DFT results

Task: estimate the DFT-r2SCAN result for the neutral $\mathrm{H_{i}}$ defect in rhombohedral Cr$_{4}$SbSe$_{8}$ (R$\bar{3}$m) (26-atom supercell, elemental reference states).
Answer: formation energy -0.19 eV

As measured, I4STl6 (P4/mnc) has a band gap of 2.04 eV.
Q: What does DD-r2SCANH give for tetragonal I$_{4}$STl$_{6}$ (P4/mnc)?
A: The theoretical maximum gap around the Fermi energy is 2.698 eV and the theoretical HOMO-LUMO energy gap ΔE$_{HL}$ is 2.698 eV.

Q: What does DFT-PBEsol give for the (001) surface of YMoN3 (C2/c) (11.5 Å film)?
A: The E$_{vac}$ − E$_{VBM}$ is 5.72 eV.

Task: estimate the DFT-r2SCAN result for Mg3ZrCu4 (R-3m).
Answer: theoretical bandgap 0.00 eV

Q: What does PBEsol+SOC give for orthorhombic Co$_{3}$Ni (Pmmn)?
A: The magnetic moment per atom is 1.36 μ_B/atom.

Q: What does HISS give for the $\mathrm{Al_{Sn}}$ defect (5-fold site) in orthorhombic Ag$_{4}$Ba$_{2}$InSn$_{3}$ (C222) (substitution level 1/9)?
A: The average DOS within approximately ±0.4 eV of the Fermi level is 0.425 states/eV per atom.

Q: What does AM05 give for the (100) surface of Sr2Ag2Ga (C2/c) (20.0 Å film)?
A: The average DOS within approximately ±0.2 eV of the Fermi level is 0.589 states/eV per atom.

Q: What does DFT-r2SCAN give for the neutral $\mathrm{Pd_{Zn}}$ defect in tetragonal Pd$_{6}$ZnZr (P4/mmm) (32-atom supercell, elemental reference states)?
A: The formation energy is 1.27 eV.

Task: estimate the DFT-r2SCAN result for the (110) surface of orthorhombic AuPd$_{4}$W (Pmmm) (6.8-Å-thick slab).
Answer: average distance from each atom to its closest neighbor 2.659 Å, extent of the slab's atomic coordinates along the surface normal 4.669 Å and shortest interatomic contact 2.605 Å

Task: estimate the DFT-PBEsol result for the (10$\bar{1}$0) surface of trigonal Ag$_{2}$CoCu$_{3}$ (P$\bar{3}$m1) (4.6-Å-thick slab).
Answer: average DOS within approximately ±0.2 eV of the Fermi level 0.673 states/eV per atom, electron spin polarization in an energy window around E$_{F}$ -50.82 % and largest local magnetic moment (spin contribution) 1.752 μB

Q: What does DFT-HSE06 give for orthorhombic K$_{2}$P$_{3}$ (Fddd)?
A: The theoretical maximum gap around the Fermi energy is 1.656 eV and the theoretical HOMO-LUMO energy gap ΔE$_{HL}$ is 1.656 eV.

Task: estimate the DFT-HSE06 result for the $\mathrm{N_{O}}$ defect (site 1 of 4) in monoclinic InMoO$_{4}$ (P2$_{1}$/c) (substitution level 1/32).
Answer: substitutional energy 3.30 eV

Q: What does DFT-HSE06 give for the $\mathrm{Sb_{P}}$ defect (6-fold site) in rhombohedral HfP$_{2}$Sr (R3m) (substitution level 1/14)?
A: The average DOS within approximately ±0.4 eV of the Fermi level is 0.089 states/eV per atom.

Experiment gives BaCu2Se2 (Pnma) a volume of 21.78 Å³/atom (diffraction).
Q: What does MACE-MPA-0 (machine-learned potential) give for orthorhombic BaCu$_{2}$Se$_{2}$ (Pnma)?
A: The volume is 22.4 Å³/atom.

Task: estimate the MS0 result for the $\mathrm{Si_{B}}$ defect (site 5 of 7) in rhombohedral B$_{7}$N$_{5}$P$_{2}$ (R3m) (x_Si = 14.3%).
Answer: average DOS within approximately ±0.4 eV of the Fermi level 0.075 states/eV per atom

Q: What does GFN1-xTB (tight binding) give for orthorhombic Ge$_{3}$Si (Pmc2$_{1}$)?
A: The theoretical HOMO-LUMO energy gap ΔE$_{HL}$ is 0.023 eV.